Computed values

- TiMnO3-I: r²SCAN (remark: not the ground state) lowest optical phonon at the zone centre (negative if imaginary) 162.3 cm⁻¹
- CaGeSe2 (Pm): SCAN+rVV10 (remark: doubtful) hole mass (harmonic mean over directions) 0.180 m_e
- ordered CuIn0.5Ga0.5S2 (I-4): HSE06 volume 20.3 Å³ per atom
- CaCl2-type platinum dioxide, -4.5% uniaxial strain along [001], other dimensions held: SG4 theoretical band gap 0.87 eV [experimental value: PtO2 (P-3m1): band gap = 1.3 eV (film, optical)]
- YGaAs2 (P-4m2): r²SCAN formation energy -0.70 eV per atom
- Al3BP3As (Pmm2), +0.5% biaxial strain in the (001) plane: r²SCAN lowest optical phonon at the zone centre (negative if imaginary) 101.8 cm⁻¹, mean lattice thermal conductivity at 300 K 32.36 W/(m K), mean lattice thermal conductivity at 300 K with a single isotope of each element 32.47 W/(m K)
- VPd2Pt (P4/mmm), -0.8% biaxial strain in the (100) plane: SevenNet-l3i5 (machine-learned potential) volume 14.9 Å³ per atom
- Hf2TiGeC4 (P3m1), on the lattice of Hf2TiSiC4: SCAN+rVV10 theoretical smallest direct gap 1.360 eV
- ordered MoTe0.25S0.25Se1.5 (Cm): LDA (remark: doubtful: it includes the strain energy of another functional's geometry) formation energy -0.70 eV per atom
- Na2Rh (Fm-3m): LDA theoretical band gap 0.00 eV
- ordered Cd0.5Hg0.25Zn0.25Se0.75S0.25 (Pmm2), +2.4% biaxial strain in the (001) plane, other dimensions held: r²SCAN energy relative to the unstrained cell 10.54 meV/atom, mean in-plane stress, positive in tension 2.527 GPa
- Au4CuIn (C2/m): HSE06 volume 17.3 Å³ per atom
- MoAu5 (P2/m): HSE06 net magnetic moment 0.60 μB per atom
- BeZnSe2 (P-4m2): HSE06+BSE refractive index at 589 nm with excitons 2.733
- Pt2PdSi (Fmmm): MACE-MPA-0 (machine-learned potential) volume 14.8 Å³ per atom
- gurimite (barium orthovanadate), -1% biaxial strain in the (0001) plane: r²SCAN energy relative to the unstrained cell 1.304 meV/atom, mean in-plane stress, positive in tension -1.334 GPa
- 21R-SiC (R3m), +3.6% uniaxial strain along [1-100], other dimensions held: DSH theoretical band gap 2.77 eV [experimental value: unstrained SiC (21R, R3m): band gap = 2.85 eV (4.2 K)]
- IrPtCu6 (P4/mmm): r²SCAN+SOC formation energy -0.01 eV per atom
- BePbSn2Te4 (P2/m): r²SCAN formation energy -0.13 eV per atom
- ordered In0.5Al0.5Te (C2/m): HSE06 volume 39.0 Å³ per atom
- WPtAg (P4/nmm): HSEsol elastic constant C33 294.3 GPa, elastic constant C44 71.34 GPa, Poisson's ratio (Hill average) 0.338, longitudinal speed of sound in a polycrystal 4.290 km/s, transverse speed of sound in a polycrystal 2.123 km/s, elastic Debye temperature 284.2 K
- Al3BN3P (P3m1): WC theoretical smallest direct gap 1.484 eV
- MgIn2GeN4 (I-42m): HISS volume 13.3 Å³ per atom
- ordered BaSe1.5S0.5 (P1): MACE-MPA-0 (machine-learned potential) shear modulus (Hill average) 10.26 GPa, Young's modulus (Hill average) 27.72 GPa, Poisson's ratio (Hill average) 0.351, longitudinal speed of sound in a polycrystal 3.150 km/s, transverse speed of sound in a polycrystal 1.510 km/s, elastic Debye temperature 156.9 K